First-principles data

With HISS, we obtain for Al3Ga2Sb2As3 (Cm) a mean atomic volume of 24.9 Å^3/atom.
Calculations on kotulskite (PdTe) (P63/mmc) with LDA yield a mean atomic volume of 20.6 Å^3/atom. In the lab, it shows a volume of 21.17 Å³/atom (diffraction).
With SCAN, we obtain for CsCl-type LaAg (Pm-3m) a mean atomic volume of 27.3 Å^3/atom. As measured, LaAg (Pm-3m) has a volume of 26.58 Å³/atom (diffraction).
With HSE03, we obtain for rhombohedral Ni4CaO8 (#166) a mean atomic volume of 11.9 Å^3/atom.
With r2SCAN+rVV10, we obtain for iridium (+1.6% uniaxial strain along [110]) a mean atomic volume of 14.3 Å^3/atom. In the lab, unstrained Ir (Fm-3m) shows a volume of 14.15 Å³/atom (diffraction).
Calculations on gallium phosphide with PBEsol yield a mean atomic volume of 20.1 Å^3/atom. Experiment gives it a volume of 20.24 Å³/atom (diffraction).
With SevenNet-0 (machine-learned potential), we obtain for cubic InPd3 (#221) (-0.8% uniaxial strain along [110]) a mean atomic volume of 16.5 Å^3/atom.
Calculations on monoclinic Li2Au2YCa (#8) with HSE06 yield a mean atomic volume of 21.5 Å^3/atom.
With PBEsol, we obtain for rhombohedral InSi2 (#166) a mean atomic volume of 20.7 Å^3/atom.
Calculations on orthorhombic CdZnBa4 (#65) (-4.5% biaxial strain in the (001) plane) with r2SCAN yield a mean atomic volume of 42.7 Å^3/atom.
With SevenNet-0 (machine-learned potential), we obtain for monoclinic Sn4Al4Sc3Y (#8) a mean atomic volume of 22.1 Å^3/atom.
With r2SCAN, we obtain for tetragonal Pt5ScSi (#123) a mean atomic volume of 15.6 Å^3/atom.